DFT results

[rev-vdW-DF2] 3R-MoS₂ (R3m): theoretical band gap = 0.8 eV
[EAM (force field)] TiCo (Pm-3m) (remark: not the ground state): modulus of rigidity (Hill average) = 29.99 GPa, VRH Young's modulus = 83.49 GPa, elastic constant C11 = 132.6 GPa, elastic constant C12 = 127.3 GPa, elastic constant C44 = 87.65 GPa; vs observed: shear modulus = 54 GPa, Young's modulus = 143 GPa, C11 = 203 GPa (rectangular parallelepiped resonance), C12 = 129 GPa (rectangular parallelepiped resonance), C44 = 68 GPa (rectangular parallelepiped resonance)
[r2SCAN] Y2Ag2V3O10 (I4/mmm): maximum local spin moment = 0.970 Bohr magnetons
[MACE-MPA-0 (machine-learned potential)] MnFe₂Ni₉ (Cmmm): lowest optical phonon frequency at Γ (imaginary shown as negative) = 114.2 cm^-1
[PET-OMat-S (machine-learned potential)] GdAs2AlO6 (R3), at 7.5 GPa: atomic volume = 13 Å³/atom
[PBEsol] ordered W₀.₅Mo₀.₅S₂, two-dimensional structure, +2% uniaxial strain along the shortest lattice vector: IP = 5.9 eV
[PBEsol] ordered NiSi₀.₇₅Ge₀.₂₅ (Pm), biaxial ε∥ = -1.2%, (010) plane: theoretical band gap = 0.0 eV
[PBEsol] GeHgSTe (P4/mmm): lattice parameter along the a axis = 4.002 Å, lattice parameter c = 5.907 Å, density = 7.600 g/cc, mean nearest-neighbour (NN) spacing = 2.829 Å
[PBE] WPb2 (P6222), +2% biaxial strain in the (0001) plane, other dimensions held: DOS near EF (about ±0.2 eV) = 0.636 states/eV per atom
[MACE-MPA-0 (machine-learned potential)] AlTaS4 (Cmmm): atomic volume = 21 Å³/atom
[r2SCAN] ReSSe (P6̄m2): DOS near EF (about ±0.2 eV) = 0.818 states/eV per atom
[PET-OMat-S (machine-learned potential)] CoPtSi₂ (P2₁): bulk modulus K = 190 GPa
[RPBE] ε-Hf₃N₂: DOS near EF (about ±0.2 eV) = 0.292 states/eV per atom
[Stillinger-Weber (force field)] Cd₃S₂Se (I4̄m2): atomic volume = 26 Å³/atom
[PBE] α-Si₃N₄, biaxial ε∥ = -1%, (0001) plane: conduction-band effective mass = 0.71 mₑ; vs observed: Si3N4 (amorphous): electron mass = 0.5 m_e (film, approximate value)
[PBEsol] Ge₂Bi₂Te₅ (Cm), biaxial ε∥ = -1.6%, (001) plane: E_strain = 5.088 meV atom⁻¹, avg. in-plane stress (+ = tension) = -1.687 GPa